{"formula": "CuAu-type In0.5Ga0.5As", "case": "-0.75% biaxial strain parallel to (001)", "xc": "revPBE", "remark": "without LO-TO splitting", "highest zone-center phonon frequency [cm⁻¹]": 228}
{"formula": "NaAgO", "sg": "I4/mmm", "case": "+2% uniaxial strain along [001], other dimensions held", "xc": "PBE", "remark": "without LO-TO splitting", "highest zone-center phonon frequency [cm⁻¹]": 480}
{"formula": "PbMgO2", "case": "nanosheet", "xc": "PBE", "ionization potential [eV]": 4.41}
{"formula": "KZnAs", "sg": "P63/mmc", "xc": "PBEsol", "density [g/cm³]": 3.841, "mean distance to the nearest neighbour [Å]": 2.786, "lattice constant a [Å]": 4.197, "lattice constant c [Å]": 10.17, "mean distance from the Zn site to its 3 nearest neighbours [Å]": 2.423, "lab value": "a = 4.23, c = 10.234 Å (diffraction)"}
{"formula": "zinc-blende AlP", "xc": "PBE+D3(BJ)", "mean electronic relative permittivity": 8.107, "long-wavelength refractive index (mean over directions)": 2.847, "birefringence (extraordinary less ordinary index)": 0.000, "lab value": "electronic permittivity 7.4 (cubic), refractive index 3.027"}
{"formula": "MgCrO4", "sg": "I41/amd, no. 141", "xc": "PBEsol", "static dielectric constant": 22.6}
{"formula": "Ga4TeSeS2", "sg": "P3m1", "case": "-0.8% biaxial strain in the (0001) plane", "xc": "PBE+D3(BJ)", "energy relative to the unstrained cell [meV/atom]": 1.233, "mean in-plane stress, positive in tension [GPa]": -0.916}
{"formula": "WMo5", "sg": "P4/mmm, no. 123", "case": "-2.4% strain along the [001] axis, no transverse cell relaxation", "xc": "PBEsol", "density of states within about 0.2 eV of the Fermi level [states/eV per atom]": 0.565, "energy relative to the unstrained cell [meV/atom]": 15.13, "uniaxial stress, positive in tension [GPa]": -13.22}